According to LDA, Ba2SrTi3O9 (space group Cmmm) (at 4 GPa) has a volume of 11.8 Å³/atom. According to PBEsol, Fe3Ni2 (space group C2/m, #12) (biaxially strained by +2.4% in the (100) plane) has a volume of 11.1 Å³/atom. Experiment gives SnSe (Fm-3m) a volume of 27.27 Å³/atom (diffraction). At the rev-vdW-DF2 level, tin(II) selenide (space group P63/mmc, #194) shows a volume of 27.7 Å³/atom. At the PBE level, aluminum monophosphide (space group R-3m, #166) shows a volume of 21.5 Å³/atom. At the PET-MAD-S 1.6 (machine-learned potential) level, CsRbFCl (space group P4/mmm, #123) shows a volume of 34.3 Å³/atom. Experimentally, unstrained Li2CdSiO4 (Pnma) has a volume of 11.11 Å³/atom (diffraction). At the PBE level, Li2CdSiO4 (space group C2/m) (-1.2% biaxial strain in the (001) plane) shows a volume of 9.9 Å³/atom. According to PET-OMAD-S+D3(BJ) (machine-learned potential), TeBr2 (space group P42/mnm) has a volume of 37.1 Å³/atom. At the MACE-MPA-0 (machine-learned potential) level, IrNiCuAl (space group P4mm, #99) (remark: doubtful: it relaxed to a cell whose proportions differ from the given one's by over 8%) shows a volume of 12.5 Å³/atom.